{"compound": "cubic ZrSi", "space_group": "Fm-3m, #225", "method": "DFT (LDA)", "density [g/cm³]": 5.314, "mean distance to the nearest neighbour [Å]": 2.652, "lattice constant a [Å]": 5.303, "mean distance from the Si site to its 6 nearest neighbours [Å]": 2.652, "lab value": "ZrSi (phase not stated): density = 5.56 g/cm³ (X-ray)"}
{"compound": "CdSnW2O8", "space_group": "P2", "method": "SevenNet-0 (machine-learned potential)", "lowest optical phonon at the zone centre (negative if imaginary) [cm⁻¹]": 41.39}
{"compound": "monoclinic Mg5ZnO6", "space_group": "C2/m, #12", "system": "-3.6% uniaxial strain along [100], other dimensions held", "method": "DFT (LDA)", "mean electron effective mass [electron masses]": 0.35}
{"compound": "trigonal GeSi2C2Sn", "space_group": "P3m1, #156", "method": "DFT (LDA)", "remark": "doubtful: it includes the strain energy of another functional's geometry", "formation energy [eV per atom]": 0.41}
{"compound": "PbHgSTe", "space_group": "R3m", "method": "MACE-MPA-0 (machine-learned potential)", "lowest optical phonon at the zone centre (negative if imaginary) [cm⁻¹]": 10.17}
{"compound": "orthorhombic Al2AsSb", "space_group": "Pmn21, #31", "system": "-1.5% uniaxial strain along [010]", "method": "PBE+D3(BJ)", "calculated band gap [eV]": 0.88}
{"compound": "orthorhombic LiLaSn2O6", "space_group": "Pmm2, #25", "method": "DFT-PBE", "calculated smallest direct gap [eV]": 2.092}
{"compound": "4H-SiC", "method": "hybrid DFT (HSE06)", "calculated band gap [eV]": 3.20, "lab value": "band gap = 3.3 eV (4H, indirect)"}
{"compound": "Sc2Ge2Se5", "system": "nanosheet, +1% biaxial strain in its plane", "method": "DFT (LDA)", "mean electron effective mass [electron masses]": 0.16}
{"compound": "tetragonal GeY2S4", "space_group": "I-4m2, #119", "system": "+0.75% uniaxial strain along [001]", "method": "DFT-PBE", "mean transverse strain [%]": -0.084}
{"compound": "WC-type NbN", "system": "-0.8% biaxial strain in the (0001) plane", "method": "MACE-MPA-0 (machine-learned potential)", "volume [Å³ per atom]": 10.8, "lab value": "unstrained NbN (P-6m2): volume = 10.44 Å³/atom (diffraction)"}
{"compound": "tetragonal ZnSnO2", "space_group": "P4mm, #99", "method": "r²SCAN+rVV10", "mean electron effective mass [electron masses]": 0.52}
{"compound": "hexagonal CeNiPdAl3", "space_group": "P63/mmc, #194", "method": "DFT-PBE", "density of states within about 0.4 eV of the Fermi level [states/eV per atom]": 1.234}
{"compound": "wurtzite InAs", "space_group": "P63mc, #186", "system": "-3% biaxial strain in the (0001) plane", "method": "DFT-PBE", "calculated band gap [eV]": 0.00, "lab value": "InAs (wurtzite, P63mc): band gap = 0.44 eV (nanostructure, 300 K, polarized photocurrent spectroscopy)"}
{"compound": "tetragonal Pb2NCl", "space_group": "P-4m2, #115", "method": "DFT-PBEsol", "density of states within about 0.2 eV of the Fermi level [states/eV per atom]": 0.466, "mean Fermi velocity [10⁵ m/s]": 3.483}
{"compound": "orthorhombic Pb3ZrTi2O9", "space_group": "Cmmm, #65", "method": "SevenNet-0+D3(BJ) (machine-learned potential)", "volume [Å³ per atom]": 13.1}
{"compound": "monoclinic MnAsO2F2", "space_group": "C2/c, #15", "method": "PBE+U", "calculated gap between filled and empty bands at the mesh's k-points, which can be wider than the band gap (0 if under 0.1 eV) [eV]": 0.69}
{"compound": "W2Se3S", "system": "nanosheet, +1% biaxial strain in its plane", "method": "DFT-PBE", "remark": "doubtful", "ionization potential [eV]": 5.42}
{"compound": "In3Ga2Al2P7", "space_group": "R3m", "system": "+1.2% biaxial strain in the (10-10) plane", "method": "DFT (LDA)", "mean electron effective mass [electron masses]": 0.11}
{"compound": "VTiSi", "space_group": "F-43m", "method": "DFT-PBEsol", "remark": "without LO-TO splitting", "highest zone-center phonon frequency [cm⁻¹]": 322}
{"compound": "orthorhombic RuFe", "space_group": "Cmmm, #65", "method": "LAK", "density of states within about 0.2 eV of the Fermi level [states/eV per atom]": 0.567, "mean Fermi velocity [10⁵ m/s]": 5.076, "spin polarisation near the Fermi level [%]": 18.59, "largest spin moment on one atom [μB]": 3.160}
{"compound": "monoclinic PtNi3Ge4", "space_group": "Pm, #6", "system": "+2.25% biaxial strain in the (100) plane", "method": "DFT-PBEsol", "volume [Å³ per atom]": 14.2}
{"compound": "IrCoAl2", "space_group": "Fm-3m", "method": "DFT (LDA)", "density of states within about 0.2 eV of the Fermi level [states/eV per atom]": 0.400, "mean Fermi velocity [10⁵ m/s]": 3.666}
{"compound": "Cs2Se", "space_group": "P21/c", "method": "GW (G₀W₀@PBE)", "calculated smallest direct gap [eV]": 3.026}
{"compound": "MnNi2Si", "space_group": "Fm-3m", "method": "SevenNet-l3i5 (machine-learned potential)", "remark": "without LO-TO splitting", "highest zone-center phonon frequency [cm⁻¹]": 234}
{"compound": "tetragonal CsNaPb2Cl6", "space_group": "P4/mmm, #123", "method": "PET-OMat-S+D3(BJ) (machine-learned potential)", "volume [Å³ per atom]": 37.0}
{"compound": "V2Se3Te", "space_group": "P3m1", "method": "PBE+D3(BJ)", "remark": "doubtful", "Drude plasma energy (along c) [eV]": 1.289, "resistivity times mean free path, ρλ (along c) [10⁻¹⁶ Ω m²]": 94.53}
{"compound": "tetragonal Li2InAlS4", "space_group": "I-4, #82", "system": "on the lattice of Li2InAlSe4", "method": "DFT-PBE", "calculated smallest direct gap [eV]": 2.619}
{"compound": "trigonal Pt4S2SeTe5", "space_group": "P3m1, #156", "method": "DFT (r2SCAN)", "calculated band gap [eV]": 0.00}
{"compound": "YAl2", "space_group": "Fd-3m", "method": "DFT (r2SCAN)", "density of states within about 0.2 eV of the Fermi level [states/eV per atom]": 0.532, "shear modulus (Hill average) [GPa]": 66.33, "Young's modulus (Hill average) [GPa]": 158.1, "elastic constant C11 [GPa]": 189.4, "elastic constant C12 [GPa]": 33.34, "elastic constant C44 [GPa]": 59.50, "lab value": "C11 = 171 GPa"}
{"compound": "β-LiAl", "space_group": "Fd-3m", "system": "+0.75% biaxial strain in the (001) plane", "method": "DFT-PBEsol", "remark": "without LO-TO splitting", "highest zone-center phonon frequency [cm⁻¹]": 367}
{"compound": "MoSeTe", "system": "nanosheet, +2.4% biaxial strain in its plane", "method": "DFT-PBE", "mean electron effective mass [electron masses]": 0.51}